LAK predicts that orthorhombic Si2TiV in #65 has a volume of 14 Å³/atom.

PBE gives InAuO in Cmme a lattice constant a of 6.403 Å, a lattice constant b of 8.471 Å, a lattice constant c of 4.774 Å, a density of 8.408 g/cm³ and a mean distance to the nearest neighbour of 2.157 Å.

PBEsol predicts that NbCo3 in Pm-3m (on the lattice of NbZn3) has an elastic Debye temperature of 350.8 K.

Stillinger-Weber (force field) predicts that hexagonal gallium(III) nitride ((0001) in-plane biaxial strain of +3%, no out-of-plane cell relaxation) has an energy relative to the unstrained cell of 30.76 meV/atom and a mean in-plane stress, positive in tension of 13.61 GPa.

PBE0@PBE gives tetragonal zirconium dioxide (-2.4% (001) biaxial strain) a calculated smallest direct gap of 7.077 eV. Experimentally, ZrO2 (tetragonal, P42/nmc) has a smallest direct gap of 5.87 eV (film, nanostructure, 5 nm layers in Al2O3 nanolaminate, Al2O3 absorption subtracted, optical transmission and reflection).

PBEsol predicts that monoclinic sodium ferrite (NaFeO2) in #12 ((001) in-plane biaxial strain of +2%, no out-of-plane cell relaxation) (remark: doubtful) has a mean distance to the nearest neighbour of 2.113 Å, a shortest distance from O to its first shell of neighbours of 2.020 Å and a longest distance from O to its first shell of neighbours of 2.124 Å.

PBE gives rhombohedral Fe12Mn2Nd2Ti3 in #166 a volume of 15 Å³/atom.

PET-OMAD-S (machine-learned potential) gives rhombohedral BeCd3S3Se in #160 an elastic constant C44 of 19.51 GPa, a Poisson's ratio (Hill average) of 0.342, a longitudinal speed of sound in a polycrystal of 4.409 km/s, a transverse speed of sound in a polycrystal of 2.162 km/s and an elastic Debye temperature of 256.6 K.

PET-OMat-S (machine-learned potential) predicts that TiZrN2 in P-6m2 has a volume of 11 Å³/atom.

PBEsol gives AlB2-type magnesium diboride a lowest optical phonon at the zone centre (negative if imaginary) of 341.9 cm⁻¹.

PBEsol gives Pb3Sn2O7 in Cmcm a mean electron effective mass of 0.77 m_e.

PBE+D3(BJ) predicts that alpha-quartz silicon dioxide (+1% (0001) biaxial strain) has an energy relative to the unstrained cell of 0.565 meV/atom and a mean in-plane stress, positive in tension of 0.852 GPa.

PBE gives tetragonal Cs2GeI6Sn in #83 a calculated smallest direct gap of 0.194 eV. Experimentally, Cs2GeI6Sn (alloy, R3m) has a band gap of 1.5 eV (film, optical absorption).

SCAN predicts that tetragonal CaGe2Pd2 in #139 (+3% (001) biaxial strain) has a density of states within about 0.2 eV of the Fermi level of 0.499 states/eV per atom.

PBE predicts that rhombohedral C7Ta5W2 in #166 (+0.75% (0001) biaxial strain) has a volume of 11 Å³/atom.

PBE+U gives monoclinic zinc pyroarsenate (Zn2As2O7) in #12 a calculated band gap of 2.1 eV.

LDA gives tetragonal Ge2Si2VW in #123 (+1% (001) biaxial strain) a density of states within about 0.2 eV of the Fermi level of 0.358 states/eV per atom.

PBE+D3(BJ) predicts that trigonal MoS3SeTa in #164 (uniaxially strained by +1.2% along [11-20]) has a volume of 19 Å³/atom.

PET-OMat-S (machine-learned potential) predicts that tetragonal GdOs2Si2 in #139 has a volume of 17 Å³/atom.

optB88-vdW gives cubic Bi2Cd3 in #224 a calculated band gap of 0.0 eV.

HSE06@PBE gives InGa3Te2Se2 in P3m1 (+2% biaxial strain in the (0001) plane, other dimensions held) a calculated smallest direct gap of 0.386 eV.

PBE gives GeCo in Pm-3m (spins ferromagnetic) a formation energy of 0.0 eV/atom.

r²SCAN predicts that Sr3CaCo2O6 in Cm has a net magnetic moment of 0.0 μB/atom.

r²SCAN predicts that monoclinic FeS8Ti4 in #12 (pressurized to 10 GPa) has a volume of 15 Å³/atom. In experiments on FeS8Ti4 (C2/m) at ambient pressure, the volume is 17.82 Å³/atom (diffraction).

PBEsol predicts that SbIn in C2/m has a mean distance from the Sb site to its 12 nearest neighbours of 3.384 Å.

HSE06 predicts that Ruddlesden–Popper Ba3O7Zr2 has a calculated smallest direct gap of 4.851 eV.

LDA predicts that rhombohedral octalithium plumbate (Li8PbO6) in #148 (pressurized to 2.5 GPa) has a hole mass (harmonic mean over directions) of 1.559 m_e.

MS2 predicts that cubic GeNi2Ru in #225 (in the unit cell of RuNi2Cd) has a net magnetic moment of 0.5 μB/atom.

PBEsol predicts that HfSn2GeO8 in Pmmm (+0.8% biaxial strain in the (100) plane) has a volume of 12 Å³/atom.

PET-OMAD-S (machine-learned potential) gives tetragonal Ag6AuIn in #123 a formation energy of 0.0 eV/atom.

r²SCAN gives hexagonal MoPt in #187 (-3% (0001) biaxial strain) a density of states within about 0.2 eV of the Fermi level of 0.727 states/eV per atom and a mean Fermi velocity of 6.121 10⁵ m/s.

PET-OMat-S (machine-learned potential) predicts that TiSi6C7 in R3m (+0.75% uniaxial strain along [0001]) has a volume of 11 Å³/atom.